Simulation summary

Formula, Symmetry, System, Method, Result, experiment
cubic Au3Mg, "Pm-3m, cubic", -, DFT (LDA), cell volume per atom 17 Å^3/atom, Au3Mg (Cmcm): volume = 16.92 Å³/atom (diffraction)
monoclinic Cd3SSe2, "Cc, monoclinic", -, DFT-PBE, ΔEf -0.6 eV/atom, -
monoclinic ordered Ga1.5Al0.5O3, "Cm, monoclinic", under biaxial strain of -0.75% in the (010) plane, DFT-PBEsol, distance from aluminum to the furthest atom in its first coordination sphere 1.801 Å; relative change in the (010) interplanar spacing 0.448 %, -
orthorhombic N3Nb2Ta, "Immm, orthorhombic", external pressure of 4 GPa, DFT (r2SCAN), density of electronic states g(E) within roughly 0.2 eV on either side of the Fermi level 0.436 states/eV per atom, -